In2TeS, sheet by PBE+D3(BJ) → E_vac − E_CBM 3.6 eV
rhombohedral F₆GaSc [R3̄, rhombohedral] by DFT-PBE (remark: doubtful) → lattice parameter c 13.72 Å, average bond length from Ga to its 6 closest atoms 1.934 Å
BaGe3 [P63/mmc] by SevenNet-l3i5 (machine-learned potential) → mean atomic volume 27 Å³ per atom
ε-FeSi, (001) surface, film 4.5 angstroms in thickness by DFT-PBE (remark: doubtful: the gap is so narrow that the bands may be crossed or inverted) → calculated minimum vertical band gap 0.245 eV [lab value: bulk FeSi (cubic FeSi (B20), P213): smallest direct gap 0.07 eV (single crystal, 7 K, spectroscopic ellipsometry)]